First-principles data

PBEsol+DMFT predicts that rhombohedral SnCoF₆ in R3̄ has a largest long-lived d-shell local moment in the paramagnetic state of 2.918 μ_B and a maximum instantaneous local moment of a d shell of 2.933 μ_B.
PBEsol predicts that tetragonal Zn₄SeTe₃ in I4̄2m has a volume per atom of 26.4 Å^3/atom.
PBEsol gives orthorhombic Ni₃FeB₂ in Fmm2 (remark: not the ground state) a magnetization M of 0.30 μB/atom.
PBEsol+DMFT gives half-Heusler PtTiGe in F4̄3m a largest long-lived d-shell local moment in the paramagnetic state of 0.023 μ_B and a maximum instantaneous local moment of a d shell of 1.573 μ_B.
HISS gives ZrSi2-type HfGe₂ (under biaxial strain of +1.5% in the (001) plane) a volume per atom of 18.0 Å^3/atom. Experimentally, unstrained HfGe2 (Cmcm) has a volume of 18.03 Å³/atom (diffraction).
PBEsol+DMFT gives cubic ZnCo₄Sc in F4̄3m (under uniaxial strain of +3% in the [111] direction) a largest long-lived d-shell local moment in the paramagnetic state of 0.595 μ_B, a maximum instantaneous local moment of a d shell of 1.519 μ_B and a mass enhancement m*/m of 2.003.
SevenNet-l3i5 (machine-learned potential) predicts that tetragonal Pt₃Ir₅ in P4/mmm has a lowest zone-center optical phonon frequency (negative if imaginary) of 41.42 cm⁻¹.
PBEsol gives tetragonal Mg₂SeTe in I4̄2d (under biaxial strain of +1.5% in the (100) plane) a strain energy of 1.418 meV/atom and an average in-plane stress (tensile positive) of 0.511 GPa.
r²SCAN gives Mg2HgZn2Te5 in R3m (at 0.5 GPa) (remark: without LO-TO splitting) an ω_max(Γ) of 288 cm⁻¹.
rVV10 predicts that rhombohedral NbSe₂ in R3̄m has a lowest zone-center optical phonon frequency (negative if imaginary) of 137.1 cm⁻¹.
sX-LDA predicts that orthorhombic InSc₂YN₄ in Cmmm (under biaxial strain of +1% in the (001) plane) has a calculated minimum direct band gap of 1.606 eV, a strain energy of 3.175 meV/atom and an average in-plane stress (tensile positive) of 4.481 GPa.
PBEsol+DMFT predicts that cubic TiYF₆ in Fm3̄m has a calculated energy gap of 2.45 eV.
PBEsol gives monoclinic Sn₂Li₂AgCsS₄ in Cm a crystal density of 3.598 g/cc, a mean nearest-neighbour distance of 2.551 Å, an a-axis length of 15.08 Å, a cell parameter along the b axis of 3.899 Å, a c of 11.56 Å and an angle between the a and c axes of the conventional cell of 122.7 deg.
WC gives hexagonal Cd₅Ca in P6/mmm a calculated energy gap of 0.00 eV.
HSE06 gives monoclinic CrNa₂OCl₅ in Cm a max. atomic spin moment ms of 1.074 μ_B.
r²SCAN predicts that monoclinic Au₂AsPO₈ in C2 (remark: doubtful: two programs disagree under PBEsol) has an a-axis length of 7.864 Å, a cell parameter along the b axis of 5.790 Å, a mean nearest-neighbour distance of 1.682 Å, a minimum distance from As to its nearest neighbors of 1.695 Å and a first-shell As bond distance (max.) of 1.701 Å.
LDA predicts that orthorhombic CuLiZr₄ in Cmmm (remark: doubtful: it includes the strain energy of another functional's geometry) has an enthalpy of formation of 0.02 eV per atom.
PET-OMAD-S (machine-learned potential) gives tetragonal RuCr₄ in I4/m (under biaxial strain of +2% in the (001) plane) (remark: without LO-TO splitting) an ω_max(Γ) of 285 cm⁻¹.
PBEsol predicts that In4Al3P6As in Cm (on the lattice of In4Al3P6Sb) has a lowest zone-center optical phonon frequency (negative if imaginary) of 57.04 cm⁻¹.
LDA predicts that tetragonal AlGa₂Ir₃ in P4/mmm has a density of states within about 0.2 eV of the Fermi energy of 0.355 states/eV per atom.
HSEsol gives orthorhombic In₆P₃As₂Sb in Pmm2 a calculated minimum direct band gap of 0.628 eV and a harmonic mean of the directional hole effective masses of 0.120 mₑ.
PBEsol+DMFT gives tetragonal Rh₂PtSc in P4/mmm (at 10 gigapascals) a largest long-lived d-shell local moment in the paramagnetic state of 0.079 μ_B, a maximum instantaneous local moment of a d shell of 1.225 μ_B and a mass enhancement m*/m of 1.096.
PBEsol gives rhombohedral WBi₆O₁₂ in R3̄ ([11̄00], [112̄0] shear strain component = +4.5%) a strain energy of 2.912 meV/atom and a shearing stress of 1.351 GPa.
r²SCAN predicts that monoclinic GaLu₃C₂F₄ in Cm has a mean nearest-neighbour distance of 2.151 Å, a cell parameter along the b axis of 3.422 Å, a c of 5.968 Å and a mean bond length between the Ga site and its 6 nearest neighbours of 2.389 Å.